r²SCAN+rVV10 gives the tin platinum selenide Sn<sub>2</sub>PtSe<sub>6</sub> in P-31m (-0.75% biaxial strain in the (0001) plane) (remark: without LO-TO splitting) a highest phonon wavenumber at q = 0 (without LO–TO splitting) of 241 cm-1.

r2SCAN gives Mg<sub>2</sub>Ta<sub>2</sub>Ti intermetallic in I4/mmm (remark: without LO-TO splitting) a highest phonon wavenumber at q = 0 (without LO–TO splitting) of 253 cm-1.

rev-vdW-DF2 gives 2H-niobium disulfide in P6<sub>3</sub>/mmc (remark: without LO-TO splitting) a highest phonon wavenumber at q = 0 (without LO–TO splitting) of 400 cm-1. When NbS2 (3-layer polytype, R3m) is measured, the highest zone-centre phonon is 450 cm⁻¹ (Raman spectroscopy).

PBEsol gives the iridium aluminum silicide Ir<sub>2</sub>AlSi in Fm-3m (remark: without LO-TO splitting) a highest phonon wavenumber at q = 0 (without LO–TO splitting) of 333 cm-1.

HSE06 gives Cr<sub>2</sub>Co intermetallic in Fd-3m (-1.5% biaxial strain in the (111) plane, other dimensions held) (remark: without LO-TO splitting) a highest phonon wavenumber at q = 0 (without LO–TO splitting) of 328 cm-1.

r2SCAN predicts that CdAg<sub>2</sub>GeTe<sub>2</sub>Se<sub>2</sub> in C2 (-1.5% biaxial strain in the (100) plane) (remark: without LO-TO splitting) has a highest phonon wavenumber at q = 0 (without LO–TO splitting) of 258 cm-1.

SOGGA11 gives ordered Al<sub>0.5</sub>In<sub>0.5</sub>N in P-4m2 (+3% uniaxial strain along [100], other dimensions held) (remark: without LO-TO splitting) a highest phonon wavenumber at q = 0 (without LO–TO splitting) of 602 cm-1.

r2SCAN gives FeSr<sub>2</sub>O<sub>2</sub>F<sub>2</sub> in I4/mmm (-1.2% uniaxial strain along [110]) (remark: without LO-TO splitting) a highest phonon wavenumber at q = 0 (without LO–TO splitting) of 499 cm-1.